First-principles data

AlCuRu$_{2}$ (I$\bar{4}$m2) was studied in r²SCAN, where its average volume per atom equals 13.1 Å^3/atom.

Experiment gives SrO (Fm-3m) a volume of 17.01 Å³/atom (diffraction). NaCl-type SrO was studied in PBEsol, where its average volume per atom equals 16.9 Å^3/atom.

Ag$_{2}$CdS$_{2}$ (P$\bar{3}$m1) was studied in PBEsol, where its average volume per atom equals 19.1 Å^3/atom.

In experiments on GeO2 (P42/mnm), the volume is 9.23 Å³/atom (diffraction). Within PBEsol, alpha-cristobalite GeO$_{2}$ (P4$_{1}$2$_{1}$2) (remark: doubtful) is found to have an average volume per atom of 14.9 Å^3/atom.

Within PBEsol, AlGa$_{2}$Sb$_{3}$ (I$\bar{4}$m2) is found to have an average volume per atom of 28.8 Å^3/atom.

As measured, unstrained BPO4 (I-4) has a volume of 10.38 Å³/atom (diffraction). cristobalite-type BPO4 (I-4) (+3% biaxial strain in the (100) plane) was studied in PBEsol+D3, where its average volume per atom equals 10.4 Å^3/atom.

Within PBEsol, ScInAlN3 (P3m1) (+3% uniaxial strain along [0001]) is found to have an average volume per atom of 10.9 Å^3/atom.

Within PBEsol, NbHf$_{2}$CN$_{2}$ (I4mm) is found to have an average volume per atom of 11.3 Å^3/atom.